Simulation summary

crystal & symmetry & case & method & remark & result & experiment \\
\hline
delafossite PdCoO2 & R-3m & -0.5% uniaxial strain along [11-20] & PET-OMat-S (machine-learned potential) & - & atomic volume 10 Å3/atom & - \\
orthorhombic Cu$_{3}$BaO$_{4}$ & Cmmm & (001) in-plane biaxial strain of +1% & PET-OMat-S (machine-learned potential) & - & atomic volume 16 Å3/atom & unstrained Cu3BaO4 (Cmmm): volume 14.80 Å³/atom (diffraction) \\
CoCd & P-6m2 & on the lattice of CoZn & GGA-PBEsol & - & total magnetic moment per atom 0.5 Bohr magnetons per atom & - \\
cubic Ag$_{2}$Mg & Fd$\bar{3}$m & - & PET-OMat-S (machine-learned potential) & - & longitudinal wave speed c$_{L}$ in a polycrystal 3.639 km s⁻¹; shear sound speed (polycrystalline) 1.617 km s⁻¹; Debye temperature derived from elastic moduli 200.5 K & - \\
Zr$_{2}$CSn MAX phase & - & (0001) in-plane biaxial strain of +0.75% & SevenNet-0 (machine-learned potential) & - & E$_{strain}$ 0.931 meV per atom; mean in-plane stress σ$_{∥}$ (positive = tensile) 1.071 GPa & - \\
L12 Au$_{3}$Ni & - & - & EAM (force field) & without LO-TO splitting & top zone-centre optical mode 156 cm⁻¹ & - \\
CeOTe & F-43m & - & MACE-MPA-0 (machine-learned potential) & - & atomic volume 26 Å3/atom & - \\
trigonal V$_{3}$K$_{3}$C$_{2}$O$_{12}$ & P31m & - & PBE+U & - & max. atomic spin moment m$_{s}$ 0.820 μ_B & - \\
monoclinic MoW$_{4}$N$_{5}$ & Cm & - & LDA (VWN) & - & DOS near E$_{F}$ (about ±0.2 eV) 0.528 states/eV per atom & - \\
rhombohedral FeRuBi$_{2}$O$_{6}$ & R3 & - & vdW-DF-C09 & not the ground state; doubtful: it includes the strain energy of another functional's geometry & E$_{form}$ -1.4 eV/atom & - \\
orthorhombic AgLuSe$_{2}$ & P2$_{1}$2$_{1}$2$_{1}$ & +2.4% uniaxial strain parallel to [100] & AM05 & - & calculated E$_{g}$ 1.2 eV & - \\
monoclinic Pb$_{5}$Se$_{2}$Te$_{3}$ & C2/m & (001) in-plane biaxial strain of -0.5% & GGA-PBEsol & doubtful & CBM effective mass 0.13 m_e & - \\